Simulation summary

Crystal & Symmetry & observed & Method & Result \\
\hline
copper(II) tetrachloroaluminate & C2/m & CuAl2Cl8 (P21/c): volume = 26.95 Å³/atom (293 K, diffraction) & r2SCAN+rVV10 & volume per atom 25.5 A^3/atom \\
RaMgCl$_4$ & I4$_1$/a & - & HSE06 & calculated band gap 6.51 eV \\